Computed values

When InI(0 0 1) in Cmcm (7.0 Å thick) is calculated with BLYP, the VBM depth below vacuum is 4.99 eV. We ran GGA-PBE on MgAl<sub>2</sub>(0 1 0) in Cmmm (12.6 Å thick) and found that its WF is 3.86 eV. We ran GGA-PBE on SrCaAsH in Pmmm and found that its calculated band-gap energy is 0.00 eV. We ran HSE06@PBE on a Se<sub>Te</sub>[0] center (site 5 of 5) in a sheet of Bi<sub>3</sub>Sb<sub>3</sub>Se<sub>4</sub>Te<sub>5</sub> (30-atom simulation cell) (remark: doubtful) and found that its EA is 4.25 eV. We ran LDA on the (010) surface of marcasite-type OsP2 in Pnnm (14.7 Å film) and found that its EA is 5.11 eV. We ran GGA-PBEsol on the (101) surface of RuSn2 in I4/mcm (10.6 Å film) and found that its specific surface energy is 1.13 J/m^2. When AgPd<sub>2</sub>AuSn<sub>2</sub>(10-10) in P-3m1 (16.1 Å thick) is calculated with r²SCAN (remark: doubtful: the cells may differ in a second way, such as a distortion that only some of them made, so their differences needn't come from the stated change), the WF is 4.64 eV. When chalcopyrite LiInTe<sub>2</sub>(1 1 0) (6.9 Å thick) is calculated with GGA-PBE, the VBM depth below vacuum is 5.48 eV. When an Y<sub>Sc</sub>[0] center in YScAlN<sub>3</sub> in P3m1 (24 atoms per supercell, pure elements as reference) is calculated with MACE-MPA-0+D3(BJ) (machine-learned potential), the ΔE<sub>f</sub> is 0.95 eV. We ran PET-OMat-S (machine-learned potential) on NiFe in P-6m2 and found that its atomic volume is 10.4 Å³/atom. Experimentally, NiFe (P4/mmm) has a volume of 11.49 Å³/atom (diffraction). When a (110) surface slab of Li (with a thickness of about 10 Å) is calculated with GGA-PBE, the electronic DOS in a window of about ±0.2 eV centered on the Fermi energy is 0.514 states/eV per atom. We ran GGA-PBE on AlB<sub>2</sub>P<sub>3</sub>(11-20) in P3m1 (3.4 Å thick) and found that its mean distance to the closest neighbouring atom is 1.940 Å, its film thickness measured between the outermost atomic centers is 2.651 Å and its closest atom–atom distance is 1.854 Å. We ran rSCAN on the (11-20) surface of GeMg2Se3 in P-3m1 (7.9 Å film) (remark: doubtful: it includes the strain energy of another functional's geometry) and found that its specific surface energy is 0.44 J/m^2. When Al<sub>3</sub>Sn(1 0 0) in I4/mmm (10.6 Å thick) is calculated with r²SCAN, the WF is 4.23 eV. We ran GGA-PBE on CoNiSi<sub>4</sub>(1 0 0) in P4/nmm (7.6 Å thick) and found that its mean distance to the closest neighbouring atom is 2.316 Å, its film thickness measured between the outermost atomic centers is 5.877 Å and its closest atom–atom distance is 2.270 Å. We ran PBE+D3(BJ) on BaSrBiCl(1 1 0) in P4/mmm (9.9 Å thick) (remark: doubtful: it includes the strain energy of another functional's geometry) and found that its specific surface energy is 0.36 J/m^2. We ran r²SCAN on a Zn<sub>Mg</sub>[0] center in MgZn<sub>2</sub>Se<sub>3</sub> in P3m1 (24-atom simulation cell) and found that its mean outward displacement of first-shell atoms from the defect site is -0.073 Å and its maximum host-atom displacement is 0.094 Å. When Sn3GeO8 in I-42m is calculated with GGA-PBEsol, the formation energy from the elements is -1.66 eV atom⁻¹. When Se substituting for P (site 1 of 3) in a sheet of GeP (1 in 18) is calculated with LDA, the a-axis lattice constant is 3.622 Å, the b lattice parameter is 20.88 Å, the thickness t measured between outermost atomic centres is 4.965 Å, the mean distance between the dopant and its 3 nearest neighbours is 2.474 Å and the change in the in-plane area per atom is 0.790 %. When Bi<sub>2</sub>O<sub>2</sub>Se(1 0 1) in I4/mmm (7.4 Å thick) is calculated with GGA-PBEsol, the calculated band-gap energy is 1.69 eV. We ran LDA on the (100) surface of In2AlSb3 in I-4m2 (9.2 Å film) and found that its EA is 3.96 eV. We ran GGA-PBEsol on PtSeTe(11-20) in P3m1 (5.9 Å thick) and found that its WF is 5.26 eV. When K<sub>4</sub>Na<sub>2</sub>Al<sub>2</sub>As<sub>3</sub>P in Cm is calculated with GGA-PBEsol (remark: doubtful: it includes the strain energy of another functional's geometry), the formation energy from the elements is -0.55 eV atom⁻¹. When CoNiAs<sub>2</sub>(0 0 1) in Pnnm (3.6 Å thick) is calculated with GGA-PBEsol, the electronic DOS in a window of about ±0.4 eV centered on the Fermi energy is 0.613 states/eV per atom. We ran GGA-PBE on a N<sub>O</sub> center (site 1 of 3) in GeSi<sub>2</sub>O<sub>6</sub> in C2 (2.78% N-doped) and found that its cell spin magnetic moment is 1 μB and its highest spin moment of any atom is 0.542 μB. When Hf<sub>2</sub>S(10-10) in P6<sub>3</sub>/mmc (11.6 Å thick) is calculated with GGA-PBEsol, the specific surface energy is 2.24 J/m^2. When TaPO in P2<sub>1</sub>/c is calculated with GGA-PBE, the atomic volume is 14.5 Å³/atom. We ran LDA on fcc Cu(1 1 0) (5.0 Å thick) and found that its WF is 4.82 eV. Experimentally, it has a work function of 4.5 eV (single crystal, (110) face, angle-resolved photoemission). We ran GGA-PBEsol on the (10-10) surface of wurtzite InN in P63mc (9.2 Å film) and found that its calculated band-gap energy is 0.32 eV. Measurements on bulk InN (P63mc) find a band gap of 0.7 eV (300 K, direct). When CuPt-ordered GaInAs<sub>2</sub>(11-20) in R3m (4.2 Å thick) is calculated with r²SCAN, the specific surface energy is 0.48 J/m^2. We ran GGA-PBEsol on ZrMoS<sub>4</sub> in P-6m2 ((0001) biaxial strain, ε<sub>∥</sub> = -1.6%) and found that its electronic DOS in a window of about ±0.4 eV centered on the Fermi energy is 0.190 states/eV per atom. When ThSi2-type BaGe<sub>2</sub>(1 1 0) in I4<sub>1</sub>/amd (8.3 Å thick) is calculated with BLYP, the electronic DOS in a window of about ±0.2 eV centered on the Fermi energy is 0.396 states/eV per atom.